Q: What does vdW-DF-cx give for IrSi [Pmmn, #59] (remark: doubtful: it includes the strain energy of another functional's geometry)?
A: The formation energy is -0.57 eV/atom.
When IrSi (Pnma) is measured, the formation enthalpy is -128 kJ/mol, or -0.661 eV/atom (298 K).

Task: estimate the HSE result for ordered RbMg₀.₅Cd₀.₅F₃ [Fm-3m, #225].
Answer: formation energy -2.99 eV/atom

Task: estimate the HSE result for CaO₂ [Pna2₁, #33].
Answer: formation energy -2.03 eV/atom
When CaO2 (I4/mmm) is measured, the formation enthalpy is -654.82 kJ/mol, or -2.2623 eV/atom (298 K).

Q: What does r²SCAN give for BaSrHfS₄ [P2₁/m, #11]?
A: The formation energy is -2.14 eV/atom.

Q: What does TM give for FeCo₄Pt [F-43m, #216]?
A: The formation energy is 0.02 eV/atom.

Q: What does GGA-PBEsol give for CuAlSe₂ [P4₂/m, #84]?
A: The formation energy is -0.48 eV/atom.

Q: What does TM give for CoMo2Si2 [C2/m] (remark: doubtful: it includes the strain energy of another functional's geometry)?
A: The formation energy is -0.45 eV/atom.

Task: estimate the GGA-PBEsol result for CdV₂Se₄ [C2/m, #12].
Answer: formation energy -0.64 eV/atom

Task: estimate the RPA@r²SCAN result for ZrNiCuSi2 [I-4m2].
Answer: formation energy -0.62 eV/atom

Task: estimate the AM05 result for LiZr3O6 [Cm] (remark: doubtful: it includes the strain energy of another functional's geometry).
Answer: formation energy -3.18 eV/atom

Task: estimate the PET-OMat-S (machine-learned potential) result for MgSc₅Mn₃Ni₃ [Imm2, #44].
Answer: formation energy -0.10 eV/atom

Q: What does BEEF-vdW give for PtCo₅ [P-62m, #189] (remark: doubtful: it includes the strain energy of another functional's geometry)?
A: The formation energy is -0.01 eV/atom.

Task: estimate the GGA-PBEsol result for SrB2O4 [Cccm].
Answer: formation energy -2.74 eV/atom

Q: What does HSE give for ordered Hf₀.₅Ti₀.₅Zn₂Al₃ [I-42m, #121]?
A: The formation energy is -0.11 eV/atom.

Q: What does MACE-MPA-0 (machine-learned potential) give for NiSbSe₄ [C2/m, #12] (remark: doubtful: it includes the strain energy of another functional's geometry)?
A: The formation energy is -0.15 eV/atom.

Q: What does SCAN give for SrAg₂SnSe₄ [I-42m, #121] (remark: doubtful: it includes the strain energy of another functional's geometry)?
A: The formation energy is -0.75 eV/atom.

Task: estimate the GGA-PBEsol result for KNa2Au3AsP [P1].
Answer: formation energy -0.41 eV/atom

Task: estimate the PET-OMat-S (machine-learned potential) result for Na₂ScSbS₄ [P2/m, #10].
Answer: formation energy -1.20 eV/atom

Task: estimate the LAK result for SiC [P-4m2, #115].
Answer: formation energy 0.64 eV/atom
Measurements on SiC (F-43m) find a formation enthalpy of -73.1 kJ/mol, or -0.379 eV per atom (give or take 0.033, at 298 K).

Q: What does MS-B86bl give for M-GdNbO₄ (remark: doubtful: it includes the strain energy of another functional's geometry)?
A: The formation energy is -3.04 eV/atom.

Task: estimate the HSE result for Zr₂TiZn₃ [P4/mmm, #123].
Answer: formation energy -0.25 eV/atom

Q: What does r²SCAN+rVV10 give for Mn₂CoSi [F-43m, #216] (remark: doubtful: it includes the strain energy of another functional's geometry)?
A: The formation energy is -0.21 eV/atom.

Task: estimate the GGA-PBEsol result for NbSb [P2₁3, #198].
Answer: formation energy -0.27 eV/atom

Task: estimate the LDA result for C₂H₄Sb₄ [P2₁/c, #14] (remark: doubtful: it includes the strain energy of another functional's geometry).
Answer: formation energy 0.70 eV/atom

Task: estimate the SevenNet-0 (machine-learned potential) result for SrCu₂O₄ [I4₁/a, #88].
Answer: formation energy -1.30 eV/atom

Task: estimate the PET-MAD-S 1.6 (machine-learned potential) result for Ti2TaCu3 [Cmmm].
Answer: formation energy 0.01 eV/atom

Q: What does PET-OMAD-S (machine-learned potential) give for GeBi₂Te₄ [R-3m, #166] (remark: doubtful: it includes the strain energy of another functional's geometry)?
A: The formation energy is -0.19 eV/atom.
In the lab, it shows a formation enthalpy of -114 kJ/mol.

Task: estimate the HSE result for MgIn2SnAs4 [Aem2].
Answer: formation energy -0.38 eV/atom

Q: What does MACE-MPA-0 (machine-learned potential) give for Co₅Pb [Cmmm, #65]?
A: The formation energy is 0.29 eV/atom.

Task: estimate the vdW-DF-cx result for Hf2IrGe2 [P4/mbm] (remark: doubtful: it includes the strain energy of another functional's geometry).
Answer: formation energy -0.77 eV/atom

Q: What does r²SCAN give for Sr₄O₂TeSe [Amm2, #38]?
A: The formation energy is -2.49 eV/atom.

Q: What does MS2 give for Ta₂MoGe₂Si₄ [C2, #5] (remark: doubtful: it includes the strain energy of another functional's geometry)?
A: The formation energy is -0.30 eV/atom.